Computed values

With HSE06 hybrid DFT, we obtain for BaMg2As2O8 in R-3 a lattice parameter a of 5.001 Å, a c lattice constant of 23.86 Å, a density of 4.469 g/cm^3 and a mean nearest-neighbor separation of 1.843 Å.
Experiment gives TeO2 (P212121) a = 4.351, b = 4.898, c = 8.576 Å (diffraction, on the paper's own axes). Calculations on γ-TeO2 in P212121 with HSE06 hybrid DFT (remark: doubtful: two programs disagree under PBEsol) yield a lattice parameter a of 4.487 Å.